First-principles data

We ran OFR2 on LiHg2AlSe4 in I-4, No. 82 and found that its volume is 25.5 Å³ per atom.

When GaAl5SbAs5 in P3m1, No. 156 is calculated with hybrid DFT (HSE06), the calculated band gap is 0.93 eV.

Measurements on unstrained Ti6O (P-31m) find a volume of 15.43 Å³/atom (diffraction). When Ti6O in P-31m, No. 162 (+2.4% uniaxial strain along [0001]) is calculated with DFT (LDA), the volume is 14.5 Å³ per atom.

When Ti4TaCu3 in P4/mmm, No. 123 is calculated with MACE-MPA-0 (machine-learned potential), the lowest optical phonon at the zone centre (negative if imaginary) is 56.07 cm⁻¹.

We ran LMBJ on GeSi3 in I-42d (-1.5% uniaxial strain along [100]) and found that its calculated band gap is 0.95 eV.

When LaMo2Ge2C in P4/mmm, No. 123 is calculated with hybrid DFT (HSE06), the elastic constant C33 is 281.5 GPa, the elastic constant C44 is 92.16 GPa, the Poisson's ratio (Hill average) is 0.246, the longitudinal speed of sound in a polycrystal is 6.236 km/s, the transverse speed of sound in a polycrystal is 3.619 km/s and the elastic Debye temperature is 467.4 K.

We ran r2SCAN50 on Li2InAlSe4 in I-42m and found that its volume is 23.8 Å³ per atom.

When HfCrSi2C4 in P3m1, No. 156 (on the lattice of HfTaSi2C4) is calculated with MACE-MPA-0 (machine-learned potential), the lowest optical phonon at the zone centre (negative if imaginary) is 72.27 cm⁻¹.

Experiment gives BaAl2O4 (P6322) a volume of 14.88 Å³/atom (diffraction). When BaAl2O4 in C2, No. 5 is calculated with DFT (r2SCAN) (remark: doubtful), the volume is 14.9 Å³ per atom.

When Ca5NbO6 in C2/m, No. 12 is calculated with DFT (r2SCAN) (remark: without LO-TO splitting), the highest zone-center phonon frequency is 438 cm⁻¹.

When Cs2GaF5 in P4/mmm is calculated with r2SCAN+SOC, the formation energy is -3.06 eV per atom.

We ran DFT (r2SCAN) on ScInN2 in R3m, No. 160 and found that its mean electron effective mass is 0.22 electron masses.

We ran DFT (PBEsol) on ZnInCd3 in Cm, No. 8 and found that its mean distance from the Cd site to its first shell of neighbours is 2.882 Å.

We ran DFT (r2SCAN) on TiNi3Li2 in P4/mmm and found that its density is 5.609 g/cm³, its mean distance to the nearest neighbour is 2.473 Å, its lattice constant a is 2.976 Å, its lattice constant c is 7.948 Å and its mean distance from the Li site to its 12 nearest neighbours is 2.580 Å.

We ran DD-r2SCANH+SOC on Cd4S2SeTe in P-4m2, No. 115 and found that its calculated smallest direct gap is 1.579 eV.

When InSe in C2/m, No. 12 (-4.5% uniaxial strain along [001], other dimensions held) is calculated with r2SCAN+D3(BJ) (remark: doubtful: it relaxed to a cell whose proportions differ from the given one's by over 8%), the lowest optical phonon at the zone centre (negative if imaginary) is 57.60 cm⁻¹.

We ran DFT (PBEsol) on La4Co3IrGe4 in I-42m, No. 121 and found that its volume is 20.2 Å³ per atom.

We ran r2SCAN+D3(BJ) on BiAsSe in C2/m, No. 12 (at 1 GPa) and found that its lowest optical phonon at the zone centre (negative if imaginary) is -35.52 cm⁻¹.

Experiment gives unstrained CdSe (wurtzite, P63mc) a zone-centre TO phonon of 166 cm⁻¹ (single crystal, A1). When rock-salt CdSe (-1% biaxial strain in the (001) plane) is calculated with optB86b-vdW (remark: without LO-TO splitting), the highest zone-center phonon frequency is 112 cm⁻¹.

We ran rVV10 on GeSe2 in I-42d (-3% biaxial strain in the (110) plane) (remark: doubtful: it relaxed to a cell whose proportions differ from the given one's by over 8%) and found that its energy relative to the unstrained cell is 7.335 meV/atom and its mean in-plane stress, positive in tension is -1.396 GPa.

When MnRh2In in R-3m, No. 166 is calculated with PBEsol+DMFT, the calculated band gap is 0.00 eV.

We ran DFT (r2SCAN) on SnSi3 in P-4m2, No. 115 (+3% uniaxial strain along [100]) and found that its calculated smallest direct gap is 0.363 eV.

When FePtCu2 in P4mm, No. 99 is calculated with PET-OMat-S (machine-learned potential), the shear modulus (Hill average) is 72.27 GPa, the Young's modulus (Hill average) is 188.6 GPa, the elastic constant C11 is 272.7 GPa, the elastic constant C12 is 91.80 GPa, the elastic constant C13 is 132.4 GPa and the elastic constant C33 is 195.0 GPa.

When NiCu in C2/m, No. 12 is calculated with EAM (force field), the volume is 11.3 Å³ per atom.